First-principles data

Calculations on ordered In0.75Ga0.25Se (Cm, no. 8) (+2.4% uniaxial strain along [010]) with PET-OMat-S+D3(BJ) (machine-learned potential) yield a strain-induced change in total energy of 2.740 meV atom⁻¹ and a uniaxial stress σ (positive in tension) of 1.288 GPa.

Calculations on Pd5CdAs (P4/mmm, no. 123) (-2.25% uniaxial strain along [001]) with r2SCAN yield a mean density of states in a window of roughly ±0.2 eV centred on EF of 0.330 states/eV per atom, a strain-induced change in total energy of 3.104 meV atom⁻¹ and a uniaxial stress σ (positive in tension) of -2.800 GPa.

Measurements on CoFe (Pm-3m) find a volume of 11.66 Å³/atom (diffraction). Calculations on CoFe (P-6m2, no. 187) with r2SCAN yield a volume per atom of 11.5 Å³ per atom.

Calculations on hafnia (HfO2) (P4_2/nmc, no. 137) (+2% biaxial strain in the (001) plane) with PBEsol yield a (001) out-of-plane strain of -0.744 %.

Calculations on bismuth(III) phosphate (BiPO4) (Cmcm, no. 63) with LAK yield a me* of 0.57 m0.

With CHGNet 0.3.0 (machine-learned potential), we obtain for Sr2MnSnO6 (P4/mmm, no. 123) (remark: not the ground state) a lowest zone-center optical phonon frequency (negative if imaginary) of -229.8 cm-1.

In experiments on Mg0.5Zn0.5O (alloy), the band gap is 4.5 eV (film, metastable solid solution). With HSE06@PBE, we obtain for ordered Mg0.5Zn0.5O (P3m1, no. 156) a calculated E_gap of 3.47 eV.

Calculations on BiRuTi2O6 (R3, no. 146) with SevenNet-0 (machine-learned potential) yield a B0 of 127 GPa.

With PBEsol, we obtain for ordered Hf0.5Ti0.5NF (P-4m2, no. 115) (remark: doubtful) a direction-averaged hole mass mh (harmonic mean) of 1.420 m0.

Calculations on ordered Sc0.25Al0.75N (Cm, no. 8) (+1% biaxial strain in the (100) plane) with GLLB-SC yield a direction-averaged hole mass mh (harmonic mean) of 2.546 m0.

With PBE, we obtain for CoAl3 (P4/mmm, no. 123) (-1.2% uniaxial strain along [100]) (remark: without LO-TO splitting) a top zone-centre optical mode of 311 cm-1.

With PBEsol, we obtain for SrCaO2 (P-6m2) (-1% uniaxial strain along [1-100]) a mean lateral strain ε_lat of 0.249 %.

Calculations on ordered CdS0.2Se0.4Te0.4 (R3m, no. 160) (-0.5% uniaxial strain along [0001]) with SevenNet-0 (machine-learned potential) yield a volume per atom of 31.6 Å³ per atom.

Experiment gives Al2O3 (Pna21) a volume of 8.97 Å³/atom (diffraction). Calculations on kappa-aluminum oxide with rigid-ion Morse (force field) yield a volume per atom of 8.7 Å³ per atom.

Experiment gives GaP (zincblende, F-43m) a static permittivity of 10.8 (single crystal, 6e+16 carriers per cm³, 80 K). With r2SCAN+D4, we obtain for gallium(III) phosphide (GaP) (P6_3mc, no. 186) (at 10 GPa) a low-frequency dielectric constant of 10.3.

Calculations on LiBiO3 (R-3) with PBE yield a C44 of 1.10 GPa.

With PBE, we obtain for TiSi2C3 (P3m1, no. 156) (+3% uniaxial strain along [0001], other dimensions held) (remark: doubtful: the k-points may have missed a band edge, or a crossing of bands) a me* of 1.14 m0.

With MACE-MPA-0+D3(BJ) (machine-learned potential), we obtain for ZrHfO4 (P21/c) (-0.75% uniaxial strain along [001]) a strain-induced change in total energy of 0.382 meV atom⁻¹ and a uniaxial stress σ (positive in tension) of -1.245 GPa.

Calculations on Ta2Nb4CN2 (C2, no. 5) with PBEsol yield a mean density of states in a window of roughly ±0.2 eV centred on EF of 0.321 states/eV per atom.

With Stillinger-Weber (force field), we obtain for Cd3HgZn2Se6 (P3m1) (remark: without LO-TO splitting) a top zone-centre optical mode of 314 cm-1.

With PBEsol, we obtain for InCuO (Aem2) (-1% uniaxial strain along [100]) a longest In–neighbour distance in the first coordination sphere of 2.551 Å and a mean lateral strain ε_lat of 0.606 %.

With WC, we obtain for Ag2CoAl (P4/mmm, no. 123) (at 4 GPa) a mean carrier speed at the Fermi energy of 3.174 10⁵ m/s.

Calculations on HfCrCN (P3m1, no. 156) with PBE yield a formation energy from the elements of -0.38 eV atom⁻¹.

Calculations on HfTaMoC3 (P-3m1, no. 164) (at 10 GPa) with r2SCAN yield a mean density of states in a window of roughly ±0.4 eV centred on EF of 0.323 states/eV per atom.